DFT results

compound; space group; case; measured; method; remark; result
Ca3PI3; Pm-3m; -; -; DFT-HSE06; -; "calculated widest gap near the Fermi level 2.153 eV; calculated gap between filled and empty levels 2.153 eV"
Ta2YLaO8; P2; neutral O_i defect, 24-atom host supercell; -; HSE06@PBE; -; "calculated widest gap near the Fermi level 5.830 eV; calculated gap between filled and empty levels 5.830 eV"
2H-AlP; -; neutral v_Al defect, 36-atom host supercell; undoped AlP (F-43m): band gap = 2.45 eV (300 K, indirect); DFT-PBEsol; doubtful: the moment doesn't fit the electron count, so bands are partly filled on this k-mesh; "calculated widest gap near the Fermi level 1.566 eV; calculated gap between filled and empty levels 0.000 eV"
tetragonal TiPbO3; -; at a (001) biaxial strain of +0.5%; -; DFT-HSE06; -; "calculated widest gap near the Fermi level 3.222 eV; calculated gap between filled and empty levels 3.222 eV"
AlPSe4; C2; neutral Se-on-P antisite, 36-atom cell; -; HSE06@PBE; -; "calculated widest gap near the Fermi level 1.147 eV; calculated gap between filled and empty levels 0.678 eV; net spin moment of the cell 0.997 μB; largest spin moment on one atom 0.093 μB"
AlInMgO4; R3m; neutral In_Al defect, 28-atom host supercell; -; revPBE+D3; -; "calculated widest gap near the Fermi level 2.610 eV; calculated gap between filled and empty levels 2.610 eV"
Rb2PbCl6; Fm-3m; Bi substituting for Pb, 1 in 4; -; DFT-r2SCAN; -; "calculated widest gap near the Fermi level 3.184 eV; calculated gap between filled and empty levels 0.156 eV"
SiGe3; P-4m2; -; -; DFT-PBE; -; "calculated widest gap near the Fermi level 0.303 eV; calculated gap between filled and empty levels 0.303 eV"
InNaSe2; R-3m; -; -; HSE06@PBE; -; "calculated widest gap near the Fermi level 1.845 eV; calculated gap between filled and empty levels 1.845 eV"
willemite-II Si3N4; -; Se_N defect, substitution level 1/16; undoped Si3N4 (amorphous): band gap = 5.0 eV (298 K); DFT-HSE06; -; "calculated widest gap near the Fermi level 3.188 eV; calculated gap between filled and empty levels 0.000 eV"
1T-TiS2; P-3m1; neutral N interstitial, under +1% of biaxial strain in the (0001) plane, 27-atom cell; undoped TiS2 (1T, P-3m1): band gap = 0.17 eV; r2SCAN+rVV10; -; "calculated widest gap near the Fermi level 0.368 eV; calculated gap between filled and empty levels 0.000 eV"
Li2MnN2; P-3m1; -; -; WC; -; "calculated widest gap near the Fermi level 0.313 eV; calculated gap between filled and empty levels 0.313 eV"
MoSSe; P-6m2; -; MoSSe (Janus 1H monolayer, P3m1): optical gap = 1.75 eV (monolayer, 77 K, photoluminescence); PBE+D3(BJ); -; "calculated widest gap near the Fermi level 0.676 eV; calculated gap between filled and empty levels 0.676 eV"
GaAlN2; Cm; neutral Ga interstitial, 48-atom cell; -; DFT-HSE06; -; "calculated widest gap near the Fermi level 1.475 eV; calculated gap between filled and empty levels 1.102 eV; net spin moment of the cell 1 μB; largest spin moment on one atom 0.070 μB"
Mo2SSe3; P3m1; neutral v_S defect, -1% biaxial strain in the (0001) plane, 24-atom supercell; -; HSE06@PBE; -; "calculated widest gap near the Fermi level 0.566 eV; calculated gap between filled and empty levels 0.566 eV"
ScSbSTe2; -; free-standing 2D crystal; -; DFT-PBE; -; "calculated widest gap near the Fermi level 1.118 eV; calculated gap between filled and empty levels 1.118 eV"
AlInSc2O6; R3; neutral O_i defect, 40-atom host supercell; -; DFT-PBE; -; "calculated widest gap near the Fermi level 3.200 eV; calculated gap between filled and empty levels 3.200 eV"
gahnite (Al2ZnO4); -; neutral H_i defect, 28-atom host supercell; -; HSE06@PBE; doubtful; calculated widest gap near the Fermi level 2.026 eV
Al2In3P2As3; Cm; -; -; HSEsol; -; "calculated widest gap near the Fermi level 1.350 eV; calculated gap between filled and empty levels 1.350 eV"
GaAl3N4; P3m1; -; Al0.75Ga0.25N (alloy, wurtzite, P63mc): band gap = 5.25 eV (film, 300 K, deep-UV photoluminescence); HSE03; -; "calculated widest gap near the Fermi level 4.465 eV; calculated gap between filled and empty levels 4.465 eV"
Hf2TiVO8; Cm; -; -; DFT-PBE; -; "calculated widest gap near the Fermi level 2.219 eV; calculated gap between filled and empty levels 0.082 eV"
MgZnSe2; P3m1; As substituting for Se (next to 1 Mg and 3 Zn), 1 in 18; -; DFT-HSE06; -; "calculated widest gap near the Fermi level 1.888 eV; calculated gap between filled and empty levels 0.430 eV; net spin moment of the cell 1 μB; largest spin moment on one atom 0.243 μB"
AlGa2As3; Pm; -; -; BLYP; -; "calculated widest gap near the Fermi level 0.547 eV; calculated gap between filled and empty levels 0.547 eV"
AlGaInP3; Imm2; -; -; DFT-PBEsol; -; "calculated widest gap near the Fermi level 1.417 eV; calculated gap between filled and empty levels 1.417 eV"
3C-SiC; -; neutral v_Si defect, 54-atom host supercell; undoped SiC (3C, F-43m): band gap = 2.36 eV (298 K); DFT-r2SCAN; -; "calculated widest gap near the Fermi level 0.798 eV; calculated gap between filled and empty levels 0.000 eV"
Al2GaScN4; Pm; O_N defect (next to 1 Al, 2 Ga and 1 Sc), 25% oxygen, +1.6% biaxial epitaxial strain on (001), i.e. {10-10} referred to the hexagonal parent cell; -; DFT-PBE; doubtful: the moment doesn't fit the electron count, so bands are partly filled on this k-mesh; "calculated widest gap near the Fermi level 1.536 eV; calculated gap between filled and empty levels 0.000 eV"
Al5PAs4; R3m; neutral P interstitial, 30-atom cell; -; HSEsol; doubtful; "calculated widest gap near the Fermi level 0.798 eV; net spin moment of the cell 0.000 μB; largest spin moment on one atom 0.000 μB"
GeSi3; P3m1; Sb_Ge defect (site 3 of 3), substitution level 1/9; -; DFT-r2SCAN; -; "calculated widest gap near the Fermi level 0.458 eV; calculated gap between filled and empty levels 0.000 eV"
SrMg2FeH8; P-3m1; Ga substituting for Mg, 1 in 6; -; rSCAN; -; "calculated widest gap near the Fermi level 1.957 eV; calculated gap between filled and empty levels 0.000 eV"
vacancy-ordered double perovskite Cs2PtCl6; Fm-3m; -; optical gap = 2.16 eV (powder); DFT-HSE06; -; "calculated widest gap near the Fermi level 3.478 eV; calculated gap between filled and empty levels 3.478 eV"
K2Sb2Al2O7; P-3m1; Sn_Sb defect, substitution level 1/4; -; PBE+D3; -; "calculated widest gap near the Fermi level 2.173 eV; calculated gap between filled and empty levels 0.774 eV"
NbTaO5; Pm; -; -; DFT-PBE; -; "calculated widest gap near the Fermi level 1.769 eV; calculated gap between filled and empty levels 1.769 eV"